Simulation summary

Q: What does SevenNet-0 (machine-learned potential) give for the (0001) surface of beta-Ge3N4 [P63/m] (4.7 Å film)?
A: The γ_surf is 1.87 J/m2.

Q: What does revPBE give for the Ta2BP(11-20) surface [R-3m] (slab thickness = 8.3 Å) (remark: doubtful: it includes the strain energy of another functional's geometry)?
A: The γ_surf is 2.39 J/m2.

Task: estimate the optB88-vdW result for InSbTe3 [R3m] (remark: doubtful).
Answer: electronic density of states near the Fermi level (within about 0.2 eV) 0.180 states/eV per atom

Q: What does optB86b-vdW give for an ultrathin sheet of ε-GaTe [P-6m2] (number of layers: 3)?
A: The ionization potential (IP) is 4.91 eV.
In experiments on GaTe (C2/m), the ionisation energy is 4.95 eV.

Task: estimate the Stillinger-Weber (force field) result for hexagonal ZnS.
Answer: cell volume per atom 19.7 Å3/atom
When ZnS (P63mc) is measured, the volume is 19.81 Å³/atom (diffraction).

Q: What does DFT (PBEsol) give for the point defect Al_Cd in CdYCsSe3 [Cmcm] (Al doping level: 25%)?
A: The computed width of the largest electronic gap close to EF is 1.999 eV and the computed HOMO-LUMO energy gap ΔEHL is 0.000 eV.
In experiments on CdYCsSe3 (Cmcm), the optical gap is 2.54 eV (for light along the 11.1 Å axis, at an unstated temperature, by optical absorption, on a single crystal).

Task: estimate the DFT (PBE) result for an ultrathin sheet of Ga3Se2S.
Answer: ionization potential (IP) 5.95 eV

Task: estimate the r2SCAN meta-GGA result for Lu3GaO6 [R-3].
Answer: cell length a 9.155 Å and c lattice constant 10.54 Å

Q: What does DFT (PBE) give for the InCuNi(11-20) surface [P3m1] (slab thickness = 10.6 Å)?
A: The workfunction is 4.44 eV.

Q: What does DFT (PBE) give for the (100) surface of LaYV2O8 [I-4m2] (3.6 Å film)?
A: The computed Eg is 3.31 eV.

Task: estimate the vdW-DF-C09 result for the point defect Ga_Si in Si2GeO6 [C2] (1 in every 8 substituted).
Answer: net magnetic moment of the simulation cell (spin only) 1 Bohr magnetons and largest local spin magnetic moment μ_spin 0.174 Bohr magnetons

Task: estimate the MACE-MPA-0 (machine-learned potential) result for the point defect P_Se in Zn2Cd2SeTe3 [R3m] (1 in every 4 substituted).
Answer: energy of substitution 1.22 eV

Task: estimate the HSE06@PBE result for an ultrathin sheet of TaInS2Se2 [Pm] (1 monolayer) (remark: doubtful).
Answer: electron affinity χ 5.08 eV

Q: What does LDA+U give for BiFe2AlO6 [R3]?
A: The largest local spin magnetic moment μ_spin is 4.106 Bohr magnetons.

Q: What does PET-MAD-S 1.6 (machine-learned potential) give for the neutral point defect Ga_Sb (site 2 of 2) in Ga4In2P3Sb3 [Pmm2] (24-atom supercell, elemental reference states)?
A: The defect formation energy is 0.87 eV.

Task: estimate the rev-vdW-DF2 result for the point defect Sb_Te (site 1 of 6) in Mo4SSeTe6 [Pm] (Sb doping level: 8.33%).
Answer: cell length a 6.001 Å, unit-cell parameter b 3.466 Å, c lattice constant 13.56 Å, average bond length at the dopant site (3 nearest neighbors) 2.740 Å and relative change in mean atomic volume -1.579 %

Q: What does DFT (PBEsol) give for the neutral point defect Zr_Sn in A15 SnZr3 [Pm-3n] (supercell of 32 atoms, under zirconium-rich conditions)?
A: The defect formation energy is -0.34 eV.

Task: estimate the DFT (PBE) result for the (11-20) surface of Ga3Al2P4As [R3m] (5.9 Å film).
Answer: γ_surf 0.81 J/m2

Task: estimate the DFT (PBEsol) result for BaLi4P2 [I4_1/amd].
Answer: hole eff. mass (directional harmonic avg.) 2.687 m_e, G_VRH 9.79 GPa, Young's modulus (Voigt–Reuss–Hill average) 26.45 GPa, C11 69.87 GPa and C12 2.12 GPa

Q: What does DFT (PBE) give for a (10-10)-oriented film of GaN (thickness ≈ 14 Å)?
A: The electron affinity χ is 3.98 eV.

Task: estimate the DFT (PBE) result for the neutral point defect V_N (site 1 of 4) in InAlSc4N6 [Cmmm] (supercell size: 24 atoms) (remark: doubtful).
Answer: net magnetic moment of the simulation cell (spin only) 0.101 Bohr magnetons and largest local spin magnetic moment μ_spin 0.012 Bohr magnetons

Task: estimate the r2SCAN meta-GGA result for AlScB2N4 [Pm] (remark: doubtful: it includes the strain energy of another functional's geometry).
Answer: formation energy per atom -1.09 eV per atom

Q: What does PET-MAD-S 1.6 (machine-learned potential) give for Ta substituting for Ti in rock-salt TiN [Fm-3m] (1 in 16)?
A: The energy of substitution is 1.72 eV.

Task: estimate the DFT (PBE) result for the (010) surface of TiRe [Cmmm] (13.7 Å film).
Answer: electronic density of states near the Fermi level (within about 0.2 eV) 1.179 states/eV per atom

Q: What does DFT (PBE) give for Zn3CdSeSTe2 [Cm] (remark: doubtful)?
A: The average ε∞ is 8.185.

Q: What does PET-OMat-S (machine-learned potential) give for Cd2AsPTe6 [Cm] (remark: doubtful: it includes the strain energy of another functional's geometry)?
A: The energy of mixing ΔE_mix (reference states: CdPTe3 and CdAsTe3, both in space group C2/m) is 1.560 meV atom⁻¹.

Q: What does PET-OMAD-S (machine-learned potential) give for ZnHg3SeSTe2 [Cm]?
A: The G_VRH is 14.86 GPa, the Young's modulus (Voigt–Reuss–Hill average) is 40.41 GPa, the highest zone-center phonon frequency of the computed cell is 252.8 cm-1, the energy of mixing ΔE_mix (reference states: Hg3ZnSe2Te2 and Hg3ZnS2Te2, both in space group Cm) is 2.650 meV atom⁻¹, the Poisson's ratio (Voigt–Reuss–Hill average) is 0.360 and the longitudinal wave velocity of the polycrystalline aggregate is 3.022 km/s.

Task: estimate the DFT (PBE) result for the neutral point defect V_As (next to 2 Ga and 2 In) in Ga3InAs4 [Amm2] (32-atom supercell, elemental reference states).
Answer: defect formation energy 2.04 eV

Q: What does DFT-LDA give for the Cd3STe2(100) surface [I-4m2] (slab thickness = 4.5 Å) (remark: doubtful: it includes the strain energy of another functional's geometry)?
A: The γ_surf is 0.39 J/m2.

Task: estimate the PBE+rVV10L result for the Cr2MoSi6(001) surface [C222] (slab thickness = 19.3 Å) (remark: doubtful).
Answer: workfunction 4.31 eV

Q: What does non-SCC DFTB+LJ (tight binding) give for rhombohedral MoS2?
A: The hole eff. mass (directional harmonic avg.) is 0.687 m_e.
As measured, MoS2 (2H, P63/mmc) has a hole mass of 0.8 m_e (in the basal plane, 20 K, ARPES).

Task: estimate the DFT (PBEsol) result for the orthorhombic OsB2(100) surface (slab thickness = 4.3 Å).
Answer: γ_surf 3.06 J/m2